DFT results

| Crystal | Space group | System | Theory | Remark | Result | experiment |
|---|---|---|---|---|---|---|
| Heusler Cu₂ZnAl | - | - | PET-OMat-S (machine-learned potential) | - | V/N 13.0 A^3/atom | - |
| TaNO | I41md | -3% biaxial strain in the (001) plane | r²SCAN | - | εzz (z normal to the (001) plane) 4.605 % | - |
| 4H-germanium | - | +2.4% biaxial strain in the (11-20) plane | GFN1-xTB (tight binding) | - | computed energy band gap 0.00 eV | - |
| Zn2GeSiN4 | I-42m | - | r²SCAN | without LO-TO splitting | ω_max(Γ) 788 cm⁻¹ | - |
| Hf2TiTe6 | C2/m | - | revTPSS | - | DOS near EF (about ±0.2 eV) 0.329 states/eV per atom | - |
| Na₂Cu₂ZrTe₄ | No. 12 | - | SevenNet-0 (machine-learned potential) | without LO-TO splitting | ω_max(Γ) 152 cm⁻¹ | - |
| MnCo2Ga3 | P4/mmm | - | GGA-PBEsol | - | elastic constant C13 153.4 GPa; elastic constant C33 190.8 GPa; elastic constant C44 120.8 GPa; maximum local spin moment 2.347 μB; VRH Poisson's ratio 0.304; longitudinal wave speed cL in a polycrystal 5.621 km/s | - |
| GeVCSn | No. 9 | at 5 GPa | r²SCAN | - | frequency of the lowest Γ-point optical mode (negative values denote imaginary frequencies) 66.34 cm⁻¹ | - |
| Sr₂Mg₂CdAgSn₄ | No. 21 | - | HSE | - | shear sound speed (polycrystalline) 2.106 km/s; Debye temperature from elastic constants 231.2 K | - |
| Cs₃BS₃ | No. 176 | - | HSE | - | computed energy band gap 2.59 eV | - |
| CuAgBi | No. 186 | - | PET-OMAD-S (machine-learned potential) | doubtful: it relaxed to a cell whose proportions differ from the given one's by over 8% | frequency of the lowest Γ-point optical mode (negative values denote imaginary frequencies) 31.49 cm⁻¹ | - |
| Ti2CuB2 | P4/mbm | - | GGA-PBEsol | - | elastic constant C33 288.7 GPa; elastic constant C44 205.5 GPa; VRH Poisson's ratio 0.249; longitudinal wave speed cL in a polycrystal 8.089 km/s; shear sound speed (polycrystalline) 4.673 km/s; Debye temperature from elastic constants 705.1 K | - |
| AgInZrSe3 | P21/m | - | r²SCAN | doubtful | conduction-band effective mass 1.13 mₑ | - |
| BeTe | P42/mnm | -1% uniaxial strain along [110] | GFN1-xTB (tight binding) | - | V/N 22.5 A^3/atom | - |
| ZrIn₂Al | No. 139 | on the lattice of ZrIn2Ga | r²SCAN | - | average distance from each atom to its closest neighbor 2.904 Å; average Al-site bond length (12 nearest neighbors) 3.097 Å | - |
| Hf₃CN₂ | No. 71 | - | r²SCAN | - | D_calc 13.39 g/cm^3; average distance from each atom to its closest neighbor 2.270 Å; unit-cell edge length a 3.230 Å; b-axis lattice constant 4.556 Å; unit-cell parameter c 9.704 Å; average Hf-site bond length (6 nearest neighbors) 2.283 Å | - |
| HfRuRhGa | No. 216 | - | PET-OMat-S (machine-learned potential) | - | frequency of the lowest Γ-point optical mode (negative values denote imaginary frequencies) 166.1 cm⁻¹ | - |
| Ag2InGaSeTe3 | P1 | at 6 GPa | r²SCAN | doubtful: this method may have relaxed the cell to another structure than the given one | V/N 26.8 A^3/atom | - |
| nickel oxide (NiO) | No. 166 | -2% uniaxial strain along [1-100] | r2SCANh | doubtful: the step to a band edge, which was taken from another method's bands, may not hold here | computed energy band gap 3.97 eV | unstrained NiO (R-3m): band gap = 4.0 eV (powder, O K-edge x-ray emission and absorption) |
| Al₃PSb₂ | No. 156 | - | r²SCAN | - | V/N 26.3 A^3/atom | - |
| tungsten diphosphide (WP₂) | No. 36 | -1% biaxial strain in the (001) plane | r²SCAN | - | frequency of the lowest Γ-point optical mode (negative values denote imaginary frequencies) 166.1 cm⁻¹ | - |
| CoAs2 | P21/c | - | r²SCAN | - | incompressibility 143 GPa | - |
| L12 CoPt₃ | - | -1.5% biaxial strain in the (001) plane | r²SCAN | - | V/N 14.3 A^3/atom | unstrained CoPt3 (Pm-3m): volume = 14.06 Å³/atom (diffraction) |
| HZO (HfZrO₄) | No. 119 | +0.75% biaxial strain in the (001) plane | DD-r2SCANH | - | computed energy band gap 6.58 eV | - |
| CuIn₂ | No. 129 | on the lattice of AuIn2 | GGA-PBEsol | - | ρ0λ along c 10.09 10⁻¹⁶ Ω m² | - |
| Pd₂In₃ | No. 164 | -1% uniaxial strain along [11-20] | PET-OMat-S (machine-learned potential) | - | frequency of the lowest Γ-point optical mode (negative values denote imaginary frequencies) 76.99 cm⁻¹ | - |
| sodium selenide (Na₂Se) | No. 164 | - | GGA-PBEsol | - | V/N 28.0 A^3/atom | Na2Se (Fm-3m): volume = 26.31 Å³/atom (diffraction) |
| Cd₇Se₅Te₂ | No. 160 | - | PET-OMat-S+D3(BJ) (machine-learned potential) | - | V/N 30.3 A^3/atom | - |
| LuRhF₆ | No. 148 | - | r²SCAN | - | average ε∞ 2.642; orientationally averaged refractive index in the long-wavelength limit 1.625 | - |
| CaNiAuSi₂ | No. 119 | - | HSE12s | without LO-TO splitting | ω_max(Γ) 396 cm⁻¹ | - |
| Cr₂CoAl₃ | No. 123 | - | HISS | not the ground state; doubtful: it relaxed to a cell whose proportions differ from the given one's by over 8% | V/N 14.2 A^3/atom | - |
| InB4P5 | R3m | - | r2SCAN+SOC | - | formation enthalpy -0.24 eV per atom | - |